We ran r2SCAN+D3(BJ)-ATM on the neutral Ga self-interstitial in trigonal Ga7InSe5S3 (P3m1) (48-atom cell, from the pure elements) and found that its formation energy is 2.16 eV.
We ran DFT (r2SCAN) on tetragonal Pd2CoFe(100) (I4/mmm) (5.6 Å film) and found that its density of states within about 0.2 eV of the Fermi level is 0.779 states/eV per atom, its spin polarisation near the Fermi level is -65.28 % and its largest spin moment on one atom is 3.421 μB.
We ran DFT (PBEsol) on tetragonal AlTiZrSc(100) (P4/nmm) (10.4 Å film) and found that its density of states within about 0.2 eV of the Fermi level is 1.266 states/eV per atom.
When hexagonal ScLaO3 (P-6m2) is calculated with DFT (PBEsol), the volume is 18.3 Å³/atom. In experiments on ScLaO3 (Pnma), the volume is 13.31 Å³/atom (diffraction).
When Bi substituting for As in monoclinic Rh2AsSb (P21/c) (12.5% Bi) is calculated with DFT (r2SCAN), the lattice constant a is 7.530 Å, the lattice constant b is 6.357 Å, the lattice constant c is 5.850 Å, the mean distance from the doped site to its 6 nearest neighbours is 2.735 Å and the change in volume per atom is 2.082 %.
When hexagonal NbSe2 (P63/mmc) is calculated with GFN1-xTB (tight binding), the density of states within about 0.4 eV of the Fermi level is 1.002 states/eV per atom.
We ran SOGGA on a neutral Te vacancy in a sheet of PtTeCl2 (32-atom cell) (remark: doubtful) and found that its ionization potential is 6.59 eV.
We ran hybrid DFT (HSE06) on monoclinic VHfO4 (P2/c) and found that its lattice constant a is 4.837 Å, its lattice constant b is 5.110 Å, its lattice constant c is 4.993 Å, its density is 7.952 g/cm³, its mean distance to the nearest neighbour is 1.884 Å and its β of the conventional cell is 96.88 °.
We ran vdW-DF-cx on tetragonal RhLaBa2(100) (P4/nmm) (12.3 Å film) (remark: doubtful: it includes the strain energy of another functional's geometry) and found that its surface energy is 0.84 J/m2.
We ran hybrid DFT (HSE06) on As substituting for N (next to 4 Sc and 2 Y) in monoclinic InSc3Y2N6 (P2/m) (1 in 12) (remark: doubtful: it includes the strain energy of another functional's geometry) and found that its substitution energy is 3.41 eV.
When Ir substituting for Co (site 1 of 2) in rhombohedral Co2Ca3O6 (R-3c) (1 in 8) is calculated with HISS (remark: doubtful), the computed widest gap near the Fermi level is 2.084 eV. In experiments on Co2Ca3O6 (R-3c), the band gap is 1.55 eV (film, 100 nm, optical absorption).
When a neutral Cu vacancy (site 1 of 4) in trigonal Bi3Sn3Cu4Au2 (P3m1) (36-atom cell, from the pure elements) is calculated with hybrid DFT (HSE06) (remark: doubtful: it includes the strain energy of another functional's geometry), the formation energy is 0.34 eV.
We ran optB86b-vdW on C15 TiCo2 (Fd-3m) and found that its density of states within about 0.4 eV of the Fermi level is 1.419 states/eV per atom.
We ran r2SCAN+D3(BJ) on Br substituting for Te (site 2 of 5) in trigonal Pt4S3Te5 (P3m1) (1 in 20) and found that its substitution energy is 0.44 eV.
When a neutral Sb-on-P antisite defect (site 1 of 2) in monoclinic In5P3Sb2 (C2) (30-atom cell, from the pure elements) is calculated with PET-MAD-S 1.6 (machine-learned potential), the formation energy is 0.39 eV.
When monoclinic Sc6Se2Te3S (C2) is calculated with PET-OMAD-S (machine-learned potential), the transverse speed of sound in a polycrystal is 2.747 km/s and the elastic Debye temperature is 326.8 K.